Simulation summary

When the (110) CsCl-type LuCd surface (15.3 Å thick) is calculated with HSE06, the work function is 3.85 eV.
When BaPtO3 [P63mc] is calculated with SevenNet-l3i5 (machine-learned potential), the elastic constant C44 is 9.71 GPa and the Poisson's ratio (Hill average) is 0.342.
We ran r2SCAN on IrRhCoNi [R3m, #160] and found that its net moment is 0.79 μB/atom.
When ordered Cu2ZnSi0.5Ge0.5S4 [Amm2, #38] is calculated with PBEsol, the hole mass (harmonic mean over directions) is 0.371 m_e and the energy of mixing from Cu2ZnGeS4 and Cu2ZnSiS4 in the I-42m structure is 1.390 meV/atom.
We ran PBEsol on terbium niobate (TbNbO4) [C2/c, #15] and found that its volume is 12.2 Å³/atom. Experiment gives it a volume of 12.99 Å³/atom (296 K, diffraction).
When As on the N site (site 1 of 3) in Ga3AlN3P [Pm, #6] (1 of 12 replaced) is calculated with r2SCAN0, the computed widest gap near the Fermi level is 1.544 eV and the computed gap between filled and empty levels is 1.544 eV.
We ran LDA on Ir on the Lu site in lutetium tantalate (LuTaO4) [P2/c, #13] (1 of 4 replaced) (remark: doubtful: it includes the strain energy of another functional's geometry) and found that its substitution energy is 8.86 eV.
We ran PBEsol on a neutral Te vacancy defect in HfSbTe [C2/m, #12] (30-atom supercell, elemental reference states) and found that its defect formation energy is 3.17 eV.
When Mn on the Ti site in Ti2In5 [P4/mbm, #127] (1 of 8 replaced) is calculated with HSE06 (remark: doubtful: the cells may be in different spin or electronic states, so their differences needn't come from the stated change), the density of states within about 0.4 eV of the Fermi level is 0.374 states/eV per atom and the net spin moment of the cell is 2.449 μB.
We ran PBEsol on a slab cut parallel to the (010) plane of YbPd2Si (about 10 Å thick, with silver in place of the outermost palladium) (remark: doubtful: the average over energy may be far from the value at the Fermi level itself, and can even change the other way) and found that its density of states within about 0.2 eV of the Fermi level is 3.245 states/eV per atom.
We ran LDA on RuIr5 [Cmmm, #65] and found that its density of states within about 0.2 eV of the Fermi level is 0.878 states/eV per atom.
When a neutral W vacancy defect in WIr7 [Fm-3m, #225] (supercell of 32 atoms) is calculated with r2SCAN, the density of states within about 0.4 eV of the Fermi level is 0.764 states/eV per atom.
When Pt on the B site in wurtzite boron phosphide (1 of 36 replaced) is calculated with r2SCAN (remark: doubtful), the substitution energy is 3.32 eV.
We ran HSE06 on Fe10GaAl5 [C2] and found that its density of states within about 0.4 eV of the Fermi level is 0.326 states/eV per atom, its spin polarisation near the Fermi level is -45.90 % and its largest spin moment on one atom is 2.902 μB.
When Au on the Ni site in BaH2Ni3V2O10 [R-3m, #166] (1 of 6 replaced) is calculated with PBEsol (remark: not the ground state), the lattice constant a is 5.874 Å, the lattice constant c is 20.55 Å, the mean distance from the doped site to its 6 nearest neighbours is 2.265 Å and the change in volume per atom is 2.676 %.
When a neutral Ti-on-Pd antisite defect (5-fold site) in Sr2TiPd3As4 [P-4m2, #115] (supercell of 40 atoms) is calculated with HSEsol, the density of states within about 0.4 eV of the Fermi level is 0.372 states/eV per atom.